Simulation summary

compound; space group; system; measured; method; remark; result
MnP-type CrAs; -; -; volume = 15.57 Å³/atom (diffraction); OFR2; -; mean atomic volume 15 Å³/atom
AlCl3; C2/m; -; volume = 22.09 Å³/atom (diffraction); PBE0; -; mean atomic volume 26 Å³/atom
diamond cubic Si; Fd-3m; -; static permittivity = 11.9 (DC); HSEsol; -; static k value 11
Fe2As; P4/nmm; -; Debye temperature = 296 K (polycrystal, calorimetric, low-temperature specific heat); revPBE+D3; -; "longitudinal elastic wave velocity 5.07 km/s; transverse sound speed c_T 2.09 km/s; Debye temperature T_D 302 K"
wulfenite (MoPbO4); I41/a; -; shear modulus = 24.5 GPa (wulfenite, single crystal, 298 K, isotropic average), Young's modulus = 66 GPa, Poisson's ratio = 0.342 (298 K, Hill average from single-crystal elastic constants, ultrasonic pulse), C11 = 108 GPa (experiment of Gabrielyan 1975), C12 = 68.3 GPa (experiment of Coquin 1971), C13 = 52.8 GPa (experiment of Coquin 1971); optB88-vdW; -; "modulus of elasticity in shear (isotropic) 26.7 GPa; polycrystalline elastic modulus E 71.4 GPa; polycrystalline Poisson's ratio ν 0.337; elastic constant C11 111 GPa; elastic constant C12 67.2 GPa; elastic constant C13 52.7 GPa"
KAl3S2O14H6; R-3m; -; -; vdW-DF-cx; -; "longitudinal elastic wave velocity 6.85 km/s; transverse sound speed c_T 4.31 km/s; Debye temperature T_D 658 K"
NbCuK2S4; Fddd; -; -; revTPSS; -; calculated smallest valence-to-conduction band separation at the same k-point 2.28 eV
cubic Laves phase Al2Y; -; -; C11 = 171 GPa; LAK; -; "modulus of elasticity in shear (isotropic) 69.7 GPa; polycrystalline elastic modulus E 165 GPa; polycrystalline Poisson's ratio ν 0.185; elastic constant C11 195 GPa; elastic constant C12 34.1 GPa; elastic constant C13 34.1 GPa"
gillespite I (FeBaSi4O10); -; -; bulk modulus = 62 GPa (gillespite I (tetragonal), single crystal, isothermal, static compression); PBE, Reuss's bound, as under hydrostatic pressure; -; bulk elastic modulus 77 GPa
Ag; Fm-3m; -; shear modulus = 30.3 GPa (fcc), Young's modulus = 83 GPa (fcc), Poisson's ratio = 0.367 (fcc), C11 = 124 GPa (single crystal, 300 K), C12 = 93.67 GPa (single crystal, 293 K, adiabatic); DFT (PBEsol); -; "modulus of elasticity in shear (isotropic) 35.0 GPa; polycrystalline elastic modulus E 95.7 GPa; polycrystalline Poisson's ratio ν 0.366; elastic constant C11 144 GPa; elastic constant C12 107 GPa; elastic constant C13 107 GPa"
β-MnS; -; -; ordered moment = 5 μB (β, for Mn, 4.7 K); OFR2; -; Mn spin magnetic moment m_s 3.87 Bohr magnetons
beta-brass (ZnCu); Pm-3m; -; volume = 12.77 Å³/atom (diffraction); DFT-LDA; -; mean atomic volume 12 Å³/atom
ε-TeI4; -; -; -; vdW-DF3-opt2; -; mean atomic volume 41 Å³/atom
YNiAl; P-62m; -; -; r2SCAN0; -; E_form -0.5 eV/atom
Nb2SnC MAX phase; P63/mmc; -; -; DFT (PBEsol); -; "elastic constant C33 275 GPa; elastic constant C44 108 GPa; elastic constant C66 86.1 GPa"
rock salt BaO; -; structure relaxed with r2SCAN+rVV10; refractive index = 1.98 (at 589.3 nm, 293 K); r2SCAN meta-GGA; of the electrons alone, at long wavelengths; "n 1.97; Δn 0.000"
Ga5Dy3O12; Ia-3d; -; -; HSE06+D3; -; E_form -2.8 eV/atom
pyrite-type NiSe2; Pa-3; -; formation enthalpy = -109 kJ/mol (give or take 0.044, at 298 K); vdW-DF-cx; -; E_form -0.3 eV/atom
Cs3As; P63cm; structure relaxed with r2SCAN+rVV10; -; mBJ; -; calculated smallest valence-to-conduction band separation at the same k-point 1.34 eV
Nowotny–Juza CdLiP; -; -; -; revPBE+D3; -; E_form -0.5 eV/atom
CsCl-type AuEr; -; -; volume = 22.08 Å³/atom (diffraction); B3LYP; -; mean atomic volume 23 Å³/atom
HgF; I4/mmm; -; a = 3.673, c = 10.884 Å; PBE0; -; "length of lattice vector a 3.814 angstrom; c lattice constant 10.878 angstrom"
ZnNa2Ge2S6; Cc; -; volume = 22.68 Å³/atom (293 K, diffraction); r2SCANh; -; mean atomic volume 23 Å³/atom
K2CeP2O8; I41/amd; -; -; r2SCAN+D3; -; E_form -2.8 eV/atom